DFT results

## phenacite (beryllium orthosilicate)
PET-OMATPES (a learned potential that was trained on r2SCAN), at its own relaxed structure and not DFT's results
ΔE$_f$: -3.01 eV per atom
observed: formation enthalpy -2149.3 kJ/mol (298.15 K)

## cubic BN (boron nitride) (F$\bar{4}$3m)
HSEsol results
TO phonon frequency at Γ: 1094 1/cm
observed: zone-centre TO phonon 1065 cm⁻¹ (zincblende, 298 K, Raman microprobe)

## chalcopyrite CuGaS2 (I-42d)
r2SCAN+D4 results
low-frequency dielectric constant: 9.6
observed: static permittivity 7.6

## α-iron(II) orthosilicate
RPBE results
computed direct gap E$_g$^dir: 0.17 eV

## monoclinic potassium chlorate(V) (P2$_1$/m)
DFT-PBE results
volume: 18.9 Å³ per atom
observed: volume 17.05 Å³/atom (diffraction)

## rock-salt lead monoselenide
r2SCAN+D4 results
bulk elastic modulus: 52 GPa
observed: bulk modulus 50 GPa

## spinel CdCr2Se4 (Fd-3m)
RPBE results
ΔE$_f$: -0.55 eV per atom

## manganese(II) aluminate spinel (Fd$\bar{3}$m)
DFT-PBE results
ΔE$_f$: -2.54 eV per atom
observed: formation enthalpy -2100 kJ/mol, or -3.1098 eV/atom (298 K)